{"formula": "hexagonal Sc7GaN8", "sg": "P-6m2, No. 187", "xc": "PET-OMAD-S (machine-learned potential)", "volume [Å³ per atom]": 12.9}
{"formula": "rutile vanadium dioxide", "sg": "P42/mnm, No. 136", "xc": "GGA-PBEsol", "volume [Å³ per atom]": 9.7, "measured": "volume 9.77 Å³/atom (diffraction)"}
{"formula": "Pu2C3-type yttrium sesquicarbide", "xc": "GGA-PBEsol", "volume [Å³ per atom]": 13.5}
{"formula": "tetragonal Mg2TiO4 (magnesium orthotitanate)", "sg": "P4122, No. 91", "case": "-4.5% biaxial strain parallel to (001)", "xc": "LDA", "volume [Å³ per atom]": 10.0}
{"formula": "chalcopyrite copper aluminum ditelluride", "xc": "GGA-PBEsol", "volume [Å³ per atom]": 26.9}
{"formula": "trigonal CaCdZnSb2", "sg": "P3m1, No. 156", "case": "+1% biaxial strain parallel to (0001)", "xc": "SevenNet-0 (machine-learned potential)", "volume [Å³ per atom]": 28.1}
{"formula": "SnSiC2", "sg": "P-4m2", "case": "-1% biaxial strain in the (100) plane", "xc": "LDA", "volume [Å³ per atom]": 12.4}
{"formula": "α-bismuth monoiodide", "sg": "C2/m, No. 12", "xc": "r²SCAN+rVV10", "volume [Å³ per atom]": 40.2, "measured": "volume 39.31 Å³/atom (diffraction)"}
{"formula": "WGe3O8", "sg": "C2", "xc": "LDA", "volume [Å³ per atom]": 14.0}
{"formula": "tetragonal Pb4CI4", "sg": "I4/mmm, No. 139", "xc": "PET-MAD-S 1.6 (machine-learned potential)", "volume [Å³ per atom]": 32.0}
{"formula": "SnSi2", "sg": "I4/mmm", "xc": "GGA-PBE", "volume [Å³ per atom]": 19.6}
{"formula": "trigonal GaAlN2", "sg": "P3m1, No. 156", "xc": "PET-OMat-S (machine-learned potential)", "volume [Å³ per atom]": 11.2}